Calculated properties

[PET-OMat-S (machine-learned potential)] Ni6FeMn (P4/mmm), -1.2% biaxial strain in the (001) plane: atomic volume = 11.0 Å³/atom
[HSE06@PBE] ordered SnS0.25Se0.75 (Pm): theoretical band gap E_g = 1.03 eV; vs experiment: SnS0.25Se0.75 (alloy, Pnma): band gap 0.94 eV (300 K)
[r2SCAN] Ti5HfC3N3 (Cm), +3.6% biaxial strain in the (100) plane: longest N–neighbour distance in the first coordination sphere = 2.279 Å, relative change in the (100) interplanar spacing = -1.638 %
[r2SCAN] C40 VSi2 (P6222): atomic volume = 12.5 Å³/atom; vs experiment: volume 12.82 Å³/atom (diffraction)
[rev-vdW-DF2] Mg3GeO4 (Cm), +1.5% biaxial strain in the (010) plane: cell parameter a = 4.348 Å, lattice constant b = 4.192 Å, cell parameter along the c axis = 9.945 Å, mass density = 3.913 g/cc, mean nearest-neighbour distance = 2.022 Å, shortest Ge nearest-neighbour distance = 1.901 Å
[PBE] Zr3NbO8 (I4/mmm), at 1.5 GPa: atomic volume = 10.9 Å³/atom
[PBEsol] Sc3TaO7 (Cmmm): m_e* = 0.82 m_0
[r2SCAN] orthorhombic ZnSiN2 (Pna21), +0.5% biaxial strain in the (001) plane: atomic volume = 10.4 Å³/atom
[MACE-MPA-0 (machine-learned potential)] AlTiLa2S6 (P4/mmm): formation enthalpy = -1.51 eV/atom
[r²SCAN+D3(BJ)] BiSb3Se3Te3 (R3m), -1.5% biaxial strain in the (001) plane: atomic volume = 29.9 Å³/atom
[SevenNet-l3i5 (machine-learned potential)] SnNbSr2O6 (C2/m): formation enthalpy = -2.46 eV/atom
[GFN1-xTB (tight binding)] β-Si3N4 (P63/m), at 5 GPa: atomic volume = 11.1 Å³/atom; vs experiment: Si3N4 (P63/m) at ambient pressure: volume 10.40 Å³/atom (295 K, diffraction)
[WC] Li3Ti (Pm-3m) (remark: without LO-TO splitting): highest optical phonon frequency at Γ = 402 cm⁻¹
[PBEsol] Zn2SnMgO4 (P-42m), -1.6% uniaxial strain along [001] (remark: doubtful): orientationally averaged effective hole mass (harmonic average) = 1.566 m_0
[RPBE] In2Au (I4/mmm), on the lattice of CuIn2: theoretical band gap E_g = 0.00 eV; vs experiment: unstrained In2Au (Fm-3m): band gap 0 eV (a metal, no gap)
[PBEsol] TiNiSi4 (R-3m) (remark: without LO-TO splitting): highest optical phonon frequency at Γ = 418 cm⁻¹
[LAK] MnMgF4 (Cmmm): theoretical band gap E_g = 3.21 eV
[r2SCAN] zinc monoantimonide (P6/mmm) (remark: doubtful): D(E) averaged from about 0.2 eV below to about 0.2 eV above E_F = 0.567 states/eV per atom, mean magnitude of the group velocity on the Fermi surface = 11.04 10⁵ m/s
[PBEsol] ordered In0.75Ga0.25Se (I-42m): atomic volume = 25.5 Å³/atom
[PBEsol] InBPSb (R3m): orientationally averaged effective hole mass (harmonic average) = 0.126 m_0
[PBE+U] CrTiO3 (R32), +3% biaxial strain in the (0001) plane: highest spin moment of any atom = 3.022 μB
[PBE] Mn2Ca2SbAs2 (C2/m): highest spin moment of any atom = 3.620 μB
[r2SCAN] Ba2SbVO6 (Pm) (remark: doubtful: it includes the strain energy of another functional's geometry): formation enthalpy = -2.45 eV/atom
[PET-MAD-S 1.6 (machine-learned potential)] ordered Ge1.5Si1.5N4 (Pm): formation enthalpy = -0.74 eV/atom
[PBE] NbZrHf2O8 (Pmm2), -0.75% biaxial strain in the (001) plane: energy difference ΔE with respect to the unstrained lattice = 2.381 meV/atom, average in-plane normal stress (+ tensile, − compressive) = -4.296 GPa
[r2SCAN] RuNi (P4/mmm): formation enthalpy = 0.18 eV/atom
[EAM (force field)] FePdPt2 (Pmmm), +2.25% shear strain between [010] and [100]: energy difference ΔE with respect to the unstrained lattice = 2.200 meV/atom, τ = 2.258 GPa
[r2SCAN] lutetium niobate (P21): m_e* = 1.82 m_0
[PBE] Mn3S2Se (I-4m2) (remark: not the ground state): total magnetic moment per atom = 2.48 μB per atom
[PBE+U] NiGdGe3 (P2/m): formation enthalpy = -0.57 eV/atom
[r2SCAN] ordered Ge0.5Si2.5N4 (Pm), +2% biaxial strain in the (001) plane: longest N–neighbour distance in the first coordination sphere = 1.845 Å, relative change in the (001) interplanar spacing = -1.467 %
[vdW-DF-cx] Ni3FeMn2 (Pmmm): D(E) averaged from about 0.2 eV below to about 0.2 eV above E_F = 1.246 states/eV per atom, spin polarization around the Fermi energy = 30.28 %, highest spin moment of any atom = 2.370 μB